{"compound": "Y6GeAs3S2", "space_group": "C2/m, monoclinic", "method": "r2SCAN", "S NQCC (absolute value) [MHz]": 1.39, "max. NQR freq. (S) [MHz]": 0.761}
{"compound": "LiCu2BP2O8(OH)2", "space_group": "P212121", "method": "r2SCAN+U", "volume [Å^3/atom]": 10.2, "measured": "volume 10.24 Å³/atom (296 K, diffraction)"}
{"compound": "Sr2YS3", "space_group": "P-3m1", "method": "r2SCAN", "volume-specific absorption cross-section σ_abs/V of a small sphere in H₂O (400–700 nm) [μm²/μm³]": 7.1, "volume-specific absorption cross-section σ_abs/V of a small sphere in H₂O (700–1350 nm) [μm²/μm³]": 31}
{"compound": "CaHgBr2", "space_group": "R-3m", "method": "r2SCAN+rVV10 shifted to the HSE06 gap", "static refractive index n(0)": 1.93, "electronic contribution to the dielectric constant": 3.74, "n(589 nm)": 2.01, "zero-frequency electronic birefringence Δn(0)": 0.031, "double refraction for 589 nm light": 0.048, "reciprocal dispersive power": 17}
{"compound": "NbBa2TlO6", "space_group": "I4/m, tetragonal", "method": "r2SCAN", "mh* (ab plane) [m_0]": 0.97, "hole effective mass along c [m_0]": 0.84}
{"compound": "Sc8As3NS3", "space_group": "R-3m, rhombohedral", "method": "r2SCAN", "reflectance at 450 nm [%]": 33, "reflectance at 550 nm [%]": 30, "reflectance at 633 nm [%]": 28, "reflectance at 650 nm [%]": 27}
{"compound": "CaSeO3·6H2O", "space_group": "R3, rhombohedral", "method": "r2SCAN+rVV10 shifted to the HSE06 gap", "ordinary-ray index of refraction at a wavelength of 589 nm": 1.59, "refractive index n in the crystallographic c direction at λ = 589 nm": 1.52}
{"compound": "ZrHf2Si2", "space_group": "P4/mbm, tetragonal", "method": "r2SCAN", "Zr NQCC (absolute value) [MHz]": 4.61, "max. NQR freq. (Zr) [MHz]": 1.38, "Si-site Vzz [×10²¹ V/m²]": 1.92, "Si-site field-gradient asymmetry parameter": 0.66}
{"compound": "Ni5Nb2Te6", "space_group": "P-1, triclinic", "method": "r2SCAN", "electron occupation of the 3d subshell per nickel atom": 8.9, "occupied Ni 3d band centre relative to EF [eV]": -1.88, "electron occupation of the 4d subshell per niobium atom": 4.4, "occupied Nb 4d band centre relative to EF [eV]": -2.79, "electron occupation of the 5s subshell per tellurium atom": 1.8, "occupied Te 5s band centre relative to EF [eV]": -11.83}
{"compound": "Ga6IrSr2", "space_group": "P-3m1, trigonal", "method": "r2SCAN", "free-carrier plasma frequency [eV]": 3.77, "vF,rms [×10⁵ m/s]": 5.90, "ρ0 × λ [×10⁻¹⁶ Ω m²]": 21.6, "minimum plasma frequency [eV]": 3.70, "ħω_p (max) [eV]": 3.81, "ρλ product along the best axis [×10⁻¹⁶ Ω m²]": 21.3}
{"compound": "Li2P3", "space_group": "C2/m", "method": "HSE06", "computed lowest direct bandgap [eV]": 1.52, "computed electronic band gap Eg with SOC included [eV]": 1.46}
{"compound": "Pd2Mg3Sr2", "space_group": "C2/m, monoclinic", "method": "r2SCAN", "D(EF) [per eV per atom]": 0.52}
{"compound": "Heusler InCu2Tm", "method": "r2SCAN", "bulk modulus B [GPa]": 100}
{"compound": "Hf3B3C", "space_group": "Cmcm, orthorhombic", "method": "r2SCAN", "density of states at the Fermi level with spin-orbit coupling [per eV per atom]": 0.25, "spin-orbit-corrected cohesive energy E_coh [eV/atom]": 7.31}
{"compound": "NbKPSe5", "space_group": "C2/m, monoclinic", "method": "r2SCAN+rVV10", "nearest-neighbour bond length d(P–Se) [angstrom]": 2.16, "nearest-neighbour bond length d(Nb–Se) [angstrom]": 2.47, "nearest-neighbour bond length d(K–Se) [angstrom]": 3.31}
{"compound": "CrAlCe3S7", "space_group": "P63, hexagonal", "method": "r2SCAN", "volume [Å^3/atom]": 22.5}
{"compound": "Sc4NiPt2", "space_group": "R-3m", "method": "r2SCAN", "remark": "metallic, and in good metals electrons carry most of the heat", "Pugh's ratio B/G": 2.54, "P-wave velocity VP [km/s]": 4.74, "S-wave velocity VS [km/s]": 2.41, "average sound speed v_avg [km/s]": 2.70, "θ_Debye [K]": 301, "κL,min [W/(m K)]": 0.75}
{"compound": "Ge3Sb2O9", "space_group": "P63/m, hexagonal", "method": "r2SCAN+rVV10", "Sb NQCC (absolute value) [MHz]": 528, "max. NQR freq. (Sb) [MHz]": 159}
{"compound": "Zn2NiMgLa", "space_group": "Imm2, orthorhombic", "method": "r2SCAN", "volume-specific absorption cross-section σ_abs/V of a small sphere in H₂O (400–700 nm) [μm²/μm³]": 18, "volume-specific absorption cross-section σ_abs/V of a small sphere in H₂O (700–1350 nm) [μm²/μm³]": 5.1}
{"compound": "Tl2Co(SeO4)2·6H2O", "space_group": "P21/c", "method": "r2SCAN+U", "effective hole mass along a direction tilted 5° from the normal to the a–b plane [m_0]": 44}
{"compound": "Y6BTe5", "space_group": "C2/m, monoclinic", "method": "r2SCAN+rVV10", "Y 4d partial density of states at the Fermi level per eV per Y atom": 0.85, "B 2p partial density of states at the Fermi level per eV per B atom": 0.080, "Te 5s partial density of states at the Fermi level per eV per Te atom": 0.005, "Te 5p partial density of states at the Fermi level per eV per Te atom": 0.069}
{"compound": "Y4CTe3", "space_group": "Cmmm, orthorhombic", "method": "r2SCAN+rVV10", "modulus of rigidity (G) [GPa]": 45.3, "Young's modulus [GPa]": 113, "Poisson ratio (ν)": 0.24, "ρ_calc [g/cm3]": 6.00, "bulk modulus −V(∂P/∂V) [GPa]": 73.2, "universal anisotropy": 0.46}
{"compound": "BiIn7", "space_group": "Fm-3m, cubic", "method": "r2SCAN", "reflectance at 450 nm [%]": 84, "reflectance at 550 nm [%]": 87, "reflectance at 633 nm [%]": 85, "reflectance at 650 nm [%]": 85}
{"compound": "Mn2Pd3Pt4", "space_group": "C2/m", "method": "r2SCAN", "enthalpy of formation [eV/atom]": -0.40}
{"compound": "WMgRa2O6", "space_group": "Fm-3m, cubic", "method": "r2SCAN", "volume [Å^3/atom]": 14.0}
{"compound": "TiP2S6", "space_group": "Fdd2, orthorhombic", "method": "HSE06", "computed VBM–CBM gap [eV]": 2.33}
{"compound": "LaY3Mg2", "space_group": "P4/mmm", "method": "r2SCAN", "imaginary part of the interband dielectric function at 0.5 eV": 74, "imaginary part of the interband dielectric function at 0.75 eV": 48, "imaginary part of the interband dielectric function at 1 eV": 32, "imaginary part of the interband dielectric function at 1.25 eV": 23, "imaginary part of the interband dielectric function at 1.5 eV": 19, "imaginary part of the interband dielectric function at 2 eV": 18}
{"compound": "MnBi4Te7", "space_group": "C2/m, monoclinic", "method": "r2SCAN+rVV10", "mean atomic spin moment of manganese including its induced spin density [Bohr magnetons]": 5}
{"compound": "ScGa3", "space_group": "R-3m", "method": "r2SCAN", "imaginary part of the interband dielectric function at 3 eV": 16, "imaginary part of the interband dielectric function at 5 eV": 9.9}
{"compound": "Pd4MgSc3", "space_group": "R-3m, rhombohedral", "method": "r2SCAN", "color coordinate L*": 72, "CIELAB a*": 2, "CIELAB b* (+ yellow, − blue)": 17, "C*": 17}
{"compound": "RhRuCr2", "space_group": "Pmmn, orthorhombic", "method": "r2SCAN", "nearest-neighbour bond length d(Cr–Ru) [angstrom]": 2.60, "nearest-neighbour bond length d(Cr–Rh) [angstrom]": 2.62}
{"compound": "AuK2H5", "space_group": "I4mm, tetragonal", "method": "r2SCAN shifted to the HSE06 gap", "ordinary-ray index of refraction at a wavelength of 589 nm": 1.85, "refractive index n in the crystallographic c direction at λ = 589 nm": 2.09}